MACE-MPA-0 (machine-learned potential) gives Al3BiSc2O9 (Cmmm, orthorhombic) an atomic volume of 10.3 Å³ per atom.
GGA-PBE gives NiPtSi2 (Pmn21, orthorhombic) (pressurized to 6 GPa) an atomic volume of 13.5 Å³ per atom.
LDA predicts that HfSiO4 (P321) has an atomic volume of 19.7 Å³ per atom. As measured, HfSiO4 (I41/amd) has a volume of 10.73 Å³/atom (diffraction).
CHGNet 0.3.0 (machine-learned potential) predicts that AlKCs2I6 (Fm-3m, cubic) has an atomic volume of 47.0 Å³ per atom.
GGA-PBE predicts that Cr (Im-3m) (remark: doubtful) has an atomic volume of 11.5 Å³ per atom. Experimentally, Cr (Im-3m) has a volume of 11.99 Å³/atom (diffraction).
SevenNet-l3i5 (machine-learned potential) gives AuBaTeF (P4/nmm, tetragonal) an atomic volume of 25.5 Å³ per atom.
GGA-PBEsol gives ordered Sn0.125Ge0.875 (Amm2, orthorhombic) (uniaxial strain ε = -1% along [100]) an atomic volume of 24.3 Å³ per atom.
SevenNet-l3i5+D3(BJ) (machine-learned potential) gives Si5GeN8 (Pm) (+1.5% biaxial strain in the (001) plane) an atomic volume of 10.9 Å³ per atom.